Simulation summary

- IrAsI, 2D sheet, isotropic in-plane strain of +1.5%: DFT-LDA theoretical VBM–CBM gap 0.00 eV
- NbSe2, 2D sheet, isotropic in-plane strain of +2.4%: GGA-PBE lowest zone-centre optic mode frequency (negative when imaginary) 116.5 cm⁻¹
- Si (space group C2/m, monoclinic), (001) biaxial strain, ε = -0.8%: r2SCAN meta-GGA lowest zone-centre optic mode frequency (negative when imaginary) 95.18 cm⁻¹
- MoZnCa2O6 (space group I4/m, tetragonal): GGA-PBEsol mass density 4.846 g/cm³, nearest-neighbor distance averaged over all atoms 2.019 angstrom, lattice constant a 5.427 angstrom, cell parameter along the c axis 7.852 angstrom, ⟨d⟩ from the Ca site to its 12 NNs 2.754 angstrom
- GaInS2 (space group P-3m1, trigonal): PET-OMAD-S+D3(BJ) (machine-learned potential) bulk modulus 39 GPa
- Na2TaNbO6 (space group R-3): PET-MAD-S 1.6 (machine-learned potential) V/N 11.8 Å3/atom
- CGeSi4 (space group Imm2, orthorhombic), +1.5% strain applied along the [100] axis: SevenNet-l3i5 (machine-learned potential) (remark: doubtful: it relaxed to a cell whose proportions differ from the given one's by over 8%) total energy per atom referenced to zero strain 1.376 meV/atom, longitudinal stress in uniaxial tension (+) or compression (−) 1.717 GPa
- CuAgGeS3 (space group Cm, monoclinic): GGA-PBE V/N 20.9 Å3/atom
- Ti5CN4 (space group R-3m, rhombohedral), -3% biaxial strain in (11-20), no Poisson relaxation: GGA-PBEsol mean density of states in a window of roughly ±0.2 eV centred on EF 0.349 states/eV per atom, total energy per atom referenced to zero strain 41.00 meV/atom, mean in-plane stress σ∥ (positive = tensile) -24.65 GPa
- wurtzite BeS (space group P63mc): PBE0@PBE theoretical VBM–CBM gap 5.26 eV [experiment: BeS (F-43m): band gap = 5.5 eV]
- NiAgAsBr (space group R3m, rhombohedral): r2SCAN meta-GGA mean density of states in a window of roughly ±0.2 eV centred on EF 0.673 states/eV per atom, Fermi-surface average of vF 3.177 10⁵ m/s
- 2H-WSe2, (0001) biaxial strain, ε = -0.5%: MACE-MPA-0+D3(BJ) (machine-learned potential) V/N 20.4 Å3/atom [experiment: unstrained WSe2 (P63/mmc): volume = 20.15 Å³/atom (diffraction)]
- SnGeSe2, 2D sheet: rev-vdW-DF2 (remark: doubtful) ionization potential 5.11 eV
- TiMoS2Se2 (space group P3m1), +4.5% biaxial strain in the (0001) plane, other dimensions held: rVV10 nearest-neighbor distance averaged over all atoms 2.534 angstrom, min. S–1NN distance 2.461 angstrom, longest S bond length in the first coordination shell 2.503 angstrom
- Zr3HfO8 (space group P-4m2, tetragonal), [001]–[110] shear strain: +6.75%: GGA-PBE theoretical min. direct gap 4.207 eV
- Zn5MgO6 (space group R3, rhombohedral): MACE-MPA-0+D3(BJ) (machine-learned potential) heat of formation -1.79 eV atom⁻¹